{"compound": "AgI", "space_group": "No. 138", "measured": "AgI (P63mc): band gap = 2.8 eV", "method": "DFT-HSE06", "computed band-gap energy [eV]": 3.11}
{"compound": "ZrGeTe", "space_group": "No. 129", "measured": "volume = 21.42 Å³/atom (diffraction)", "method": "optB86b-vdW", "atomic volume [Å³/atom]": 21.6}
{"compound": "PdTlPb2", "space_group": "No. 64", "method": "DFT-r2SCAN", "ρ [g/cm3]": 11.75, "decomposition energy ΔEd (compound minus competing phases) [meV atom⁻¹]": 12, "cohesive energy per atom [eV per atom]": 3.11, "total DOS at the Fermi energy [per eV per atom]": 0.46}
{"compound": "ordered Sr0.5Ca0.5O", "space_group": "No. 141", "method": "G0W0 from r2SCAN", "computed Eg,dir − Eg (G0W0, no excitonic effects) [eV]": 0.00}
{"compound": "Li2TlSb", "space_group": "No. 225", "method": "DFT-PBE", "atomic volume [Å³/atom]": 22.1}
{"compound": "SrMn2Sb2", "space_group": "No. 139", "method": "r2SCAN+rVV10", "site magnetic moment (max.) [μ_B]": 4.08, "Js [T]": 0.00, "magnetic energy difference ΔE = E_other − EFM (lowest-energy other order) [meV per magnetic atom]": -304}
{"compound": "HoRhSn", "space_group": "No. 189", "measured": "volume = 20.66 Å³/atom (diffraction)", "method": "DFT-r2SCAN", "atomic volume [Å³/atom]": 20.6}
{"compound": "BiSnBr2", "space_group": "No. 11", "system": "gap: HSE06, wavelength: 589, thickness: 500", "method": "r2SCAN+rVV10 with independent particles and HSE06's gap", "high-frequency dielectric constant ε∞ in the independent-particle approximation": 9.80}
{"compound": "GdSiB", "space_group": "P-6m2", "method": "DFT-PBE", "atomic volume [Å³/atom]": 15.4}
{"compound": "BaZn2Bi2", "space_group": "No. 62", "method": "DFT-r2SCAN", "ρ [g/cm3]": 7.63, "decomposition energy ΔEd (compound minus competing phases) [meV atom⁻¹]": 5, "cohesive energy per atom [eV per atom]": 2.40, "total DOS at the Fermi energy [per eV per atom]": 0.023}
{"compound": "TiBe", "space_group": "Cmcm", "method": "DFT-r2SCAN", "site magnetic moment (max.) [μ_B]": 0.40, "Js [T]": 0.29, "absolute value of the spin polarization at EF [%]": 2, "magnetic energy difference ΔE = E_other − EFM (lowest-energy other order) [meV per magnetic atom]": 4.9}
{"compound": "LaNi5Ga3", "space_group": "No. 63", "method": "DFT-r2SCAN", "computed band-gap energy [eV]": 0.00}
{"compound": "Zn5(ClO4)(NO3)9", "space_group": "No. 1", "method": "r2SCAN+rVV10", "magnetic moment [μB/atom]": 0.00}
{"compound": "FeCr2Br6", "space_group": "No. 9", "method": "r2SCAN+U+rVV10", "site magnetic moment (max.) [μ_B]": 3.61, "Js [T]": 0.00, "magnetic energy difference ΔE = E_other − EFM (lowest-energy other order) [meV per magnetic atom]": -10.4}
{"compound": "KTlTe2", "space_group": "No. 140", "method": "DFT-r2SCAN", "ρ [g/cm3]": 5.79, "decomposition energy ΔEd (compound minus competing phases) [meV atom⁻¹]": 6, "cohesive energy per atom [eV per atom]": 2.54}
{"compound": "Mg3V2O5", "space_group": "No. 12", "method": "DFT-r2SCAN", "magnetic energy difference ΔE = E_other − EFM (lowest-energy other order) [meV per magnetic atom]": -300}